Computed values

Calculations on orthorhombic Sn7TiO16 (space group Immm, no. 71) with HSE yield a static dielectric constant ε_0 of 15.8. With DD-RSH-CAM with spin-orbit coupling, we obtain for tetragonal Hf2Y2O5Se2 (space group I4/mmm, no. 139) a calculated E_g^dir − E_g (DD-RSH-CAM) of 0.00 eV. Calculations on the (111) surface plane of orthorhombic W2TiSi6 (space group C222, no. 21) with r²SCAN yield a surface energy γ of 2.02 J m⁻². With HSE06 with spin-orbit coupling where it matters, at 300 K, we obtain for ZnTe (space group F-43m) an electron density-of-states effective mass (HSE06) of 0.12 m0. Calculations on Ca4Nb2O9 (space group P21/c) with HSE yield a magnetic moment of 0.00 μB per atom. With r2SCAN+U, we obtain for Mg3VO4 (space group I4/mmm) a formation energy from the elements of -2.80 eV atom⁻¹. Calculations on trigonal Hg4SeS3 (space group P3221, no. 154) (temperature: 300) with Boltzmann equation in r2SCAN+rVV10 yield an orientation-averaged phonon thermal conductivity at room temperature from r²SCAN Boltzmann transport calculations of 0.84 W/(m·K), a mean fractional phonon linewidth ⟨Γ/ω⟩ at room temperature from vdW-corrected r²SCAN of 3.5 % and an off-diagonal share of the phonon thermal conductivity at room temperature (r2SCAN including dispersion interactions) of 19.02 %. Calculations on Ca2Rh3Bi5 (space group Ibam) with r2SCAN+rVV10 yield a formation energy from the elements of -0.40 eV atom⁻¹. With strained cells' stresses (r2SCAN+rVV10), we obtain for tetragonal AlHg2CuTe4 (space group I-4, no. 82) (temperature: 300, bands: hse06, carriers: electrons, doping: 19) a P-wave modulus M as provided to AMSET of 76 GPa. With r²SCAN, we obtain for the (101) surface of DyTcFe (space group Imma) a surface energy γ of 2.03 J m⁻². Calculations on CaAl2Si2 (space group P-3m1) with r²SCAN yield a ρ of 2.37 g/cc, an energy relative to the most stable decomposition products of -69 meV atom⁻¹, a cohesive energy of 4.08 eV atom⁻¹ and a DOS(E_F) of 0.09 per eV per atom. Calculations on the (10-12) surface plane of hexagonal Bi3TeO9B (space group P63, no. 173) with r²SCAN yield a surface energy γ of 0.58 J m⁻². With rev-vdW-DF2, we obtain for Sr2RhGa (space group R3m) a volume per atom of 32.1 Å³ per atom. Calculations on IrSbS (space group Pca21) with r2SCAN+rVV10 yield a volume per atom of 18.5 Å³ per atom. Experimentally, it has a volume of 18.23 Å³/atom (diffraction). With GGA-PBEsol, we obtain for orthorhombic AsHS2 (space group Pna21, no. 33) a magnetic moment of 0.00 μB per atom. Calculations on SrCuScSe3 (space group Cmcm) with HSE yield a calculated band gap of 1.55 eV. With r²SCAN, we obtain for orthorhombic SrSi6N8 (space group Imm2, no. 44) a ρ of 3.47 g/cc, an energy relative to the most stable decomposition products of -4 meV atom⁻¹ and a cohesive energy of 5.84 eV atom⁻¹. With HSE, we obtain for rhombohedral Hf7Ba2O16 (space group R-3, no. 148) (temperature: 300) a phonon thermal conductivity along c at room temperature from Boltzmann transport calculations with the HSE06 hybrid functional of 5.89 W/(m·K). With HSE06+D3, we obtain for monoclinic BiS2 (space group C2/m, no. 12) a volume per atom of 22.5 Å³ per atom. Calculations on monoclinic GaBeCuSe3 (space group Cm, no. 8) with strained cells' stresses (r2SCAN+rVV10) yield a P-wave modulus M as provided to AMSET of 126 GPa. Calculations on orthorhombic perovskite InPrO3 with r²SCAN yield a ρ of 7.28 g/cc and an energy relative to the most stable decomposition products of -30 meV atom⁻¹. Calculations on monoclinic Y6C2N (space group C2/m, no. 12) with r²SCAN yield a ρ of 4.71 g/cc, an energy relative to the most stable decomposition products of 21 meV atom⁻¹, a cohesive energy of 5.66 eV atom⁻¹ and a DOS(E_F) of 0.54 per eV per atom. With Boltzmann equation in r2SCAN+rVV10, we obtain for rhombohedral SnInS3 (space group R-3, no. 148) a proportion of κ_L due to wave-like phonon tunnelling at room temperature (Boltzmann equation, r2SCAN) of 4.64 %, a κ_L,max/κ_L,min (r2SCAN+vdW, 300 K) of 6.12, a κ_lat along the lowest-conductivity axis (T = 300 K, BTE, r²SCAN) of 0.80 W/(m·K), a mean fractional phonon linewidth ⟨Γ/ω⟩ at room temperature from vdW-corrected r²SCAN of 2.3 % and an orientation-averaged phonon thermal conductivity at room temperature from r²SCAN Boltzmann transport calculations of 3.54 W/(m·K). With Boltzmann equation in r2SCAN+rVV10, we obtain for monoclinic Ga2Te3 (space group Cc, no. 9) a proportion of κ_L due to wave-like phonon tunnelling at room temperature (Boltzmann equation, r2SCAN) of 1.86 %, a max/min LTC anisotropy at room temperature (DFT-r2SCAN + BTE) of 1.44, a κ_lat along the lowest-conductivity axis (T = 300 K, BTE, r²SCAN) of 2.60 W/(m·K), a mean fractional phonon linewidth at room temperature from r²SCAN Boltzmann transport calculations of 1.07 % and a direction-averaged lattice thermal conductivity κ_L at room temperature from dispersion-corrected r2SCAN of 3.24 W/(m·K). Experimentally, Ga2Te3 (zinc-blende, F-43m) has a thermal conductivity of 0.5 W/(m K) (polycrystal, approximate, nearly temperature independent, fully dense, with vacancy planes).